PbSb2O6-type calcium metaantimonate (space group P-31m, #162) was studied in HSE06@PBE, where its computed minimum direct band gap equals 4.914 eV.

Experimentally, CaF2 (Fm-3m) has a smallest direct gap of 12.1 eV (far-UV reflectance). calcium difluoride (space group Fm-3m, #225) was studied in PBE+D3(BJ), where its computed minimum direct band gap equals 7.671 eV.